Mg2Si (Fm-3m) / PBEsol (remark: without LO-TO splitting) / maximum zone-center phonon frequency (no LO-TO splitting): 281 cm⁻¹; vs experiment: highest zone-centre phonon = 267 cm⁻¹ (at 300 K)
SnSe2, sheet / PBEsol / average distance from each atom to its closest neighbor: 2.707 angstrom / thickness d from the bottommost to the topmost atom: 3.174 angstrom / lattice constant a: 3.798 angstrom / average distance from the Sn site to its 6 nearest neighbors: 2.707 angstrom
cubic SrTiO3 (Pm-3m) / vdW-DF-C09 / volume per atom: 11.9 A^3/atom; vs experiment: volume = 11.91 Å³/atom (diffraction)
rhombohedral GaAlPAs (R3m, #160) / SCAN (remark: doubtful: it includes the strain energy of another functional's geometry) / formation energy from the elements: -0.52 eV per atom
rhombohedral Al2PAs (R3m, #160), ε_biax = +2.4% in the (0001) plane / PBEsol / E_strain: 12.70 meV per atom / mean in-plane stress σ∥ (positive = tensile): 3.838 GPa
orthorhombic Ba2TiSnO6 (Pmm2, #25) / LDA+U / theoretical minimum direct band gap: 2.223 eV
trigonal ScInN2 (P3m1, #156) / WC / CBM effective mass: 0.19 m_0
monoclinic MgCdZn4O6 (P2/m, #10), ε_biax = -1.6% in the (001) plane / r²SCAN (remark: doubtful) / hole effective mass (harmonic mean over directions): 0.728 m_0
hexagonal WSSe (P-6m2, #187), ε_biax = -1% in the (0001) plane / vdW-DF-cx / hole effective mass (harmonic mean over directions): 0.783 m_0 / E_strain: 3.242 meV per atom / mean in-plane stress σ∥ (positive = tensile): -2.875 GPa
orthorhombic CdSb2 (Pna21, #33) / vdW-DF-C09 / isotropic shear modulus μ (Hill approximation): 14.55 GPa / aggregate Young's modulus Y (VRH): 39.22 GPa / νH: 0.348 / longitudinal acoustic velocity (polycrystalline average): 3.333 km/s / isotropic aggregate VS: 1.609 km/s
WMoO6, two-dimensional structure, ε_biax = -1.5% in plane / PBE (remark: doubtful) / electron affinity χ: 6.93 eV
monoclinic Sc2Te3 (C2/c, #15), +3% biaxial (001) strain at constant perpendicular cell length / PBEsol / lowest zone-centre optic mode frequency (negative when imaginary): 61.42 cm⁻¹
Si2CGe (Cm), -3.6% biaxial strain in the (010) plane / PBE / longest center-to-vertex distance in the C coordination polyhedron: 2.015 angstrom / ε⊥ (normal to the (010) plane): 2.634 %
monoclinic Ag2In (Cm, #8), ε_biax = -2.4% in the (001) plane / PBE / volume per atom: 19.3 A^3/atom
Mo2SSe3, two-dimensional structure, ε_biax = +1.6% in plane / optB86b-vdW / hole effective mass (harmonic mean over directions): 3.019 m_0
orthorhombic Sc2HfO5 (Cmc21, #36), uniaxially strained by -2.4% along [100] / WC (remark: doubtful) / hole effective mass (harmonic mean over directions): 1.201 m_0
hexagonal TaW2N3 (P-6m2, #187) / PET-OMat-S (machine-learned potential) / isotropic shear modulus μ (Hill approximation): 147.8 GPa / aggregate Young's modulus Y (VRH): 387.5 GPa / stiffness matrix element C11: 585.6 GPa / stiffness matrix element C12: 189.6 GPa / stiffness matrix element C13: 240.7 GPa / stiffness matrix element C33: 562.3 GPa
trigonal K2Tb2Mn2O7 (P-3m1, #164) / PBE+U / lattice constant a: 6.155 angstrom / lattice parameter c: 8.401 angstrom
GeCl2, two-dimensional structure / revPBE / ionization potential (IP): 7.03 eV
orthorhombic PbGe7 (Amm2, #38) / GFN1-xTB (tight binding) / volume per atom: 26.3 A^3/atom
orthorhombic GaAl2AsSb2 (Imm2, #44), under 3 GPa / MACE-MPA-0 (machine-learned potential) (remark: without LO-TO splitting) / maximum zone-center phonon frequency (no LO-TO splitting): 343 cm⁻¹
tetragonal AlGaN2 (P4/mmm, #123), uniaxially strained by -0.5% along [110] / HSE06@PBE / theoretical minimum direct band gap: 3.466 eV
InTe (Fm-3m) / MACE-MPA-0 (machine-learned potential) / volume per atom: 31.2 A^3/atom; vs experiment: volume = 29.22 Å³/atom (diffraction)
chalcopyrite AgAlTe2, uniaxially strained by +1.5% along [100] / LDA / lowest zone-centre optic mode frequency (negative when imaginary): 34.24 cm⁻¹
B1 AlSb / PBEsol / DOS within ~0.2 eV of EF: 0.548 states/eV per atom / avg. Fermi velocity vF: 8.884 10⁵ m/s
hexagonal ReSSe (P63mc, #186), under 2 GPa / PBE+D3(BJ) / volume per atom: 17.2 A^3/atom
monoclinic CrMnPGe (Cm, #8) / LAK (remark: doubtful) / DOS within ~0.4 eV of EF: 0.423 states/eV per atom / largest single-site spin moment (m_max): 2.683 μ_B
tetragonal CdTiO2S (P4/mmm, #123) / PBEsol / lattice constant a: 3.767 angstrom / lattice parameter c: 5.091 angstrom / crystal density: 5.155 g/cc / average distance from each atom to its closest neighbor: 2.172 angstrom
InAlAsSb (Pm), on the lattice of GaAlAsSb / B3LYP / theoretical minimum direct band gap: 1.220 eV
rhombohedral Si3Ge3N8 (R3, #146) / PBEsol / crystal density: 4.707 g/cc / average distance from each atom to its closest neighbor: 1.765 angstrom / lattice constant a: 9.376 angstrom / lattice parameter c: 5.757 angstrom / average distance from the Si site to its 4 nearest neighbors: 1.761 angstrom
CdGeSe2 (P-6m2) / rVV10 / volume per atom: 31.5 A^3/atom
monoclinic Sn2SiGe3 (Cm, #8) / PET-OMat-S (machine-learned potential) / volume per atom: 27.2 A^3/atom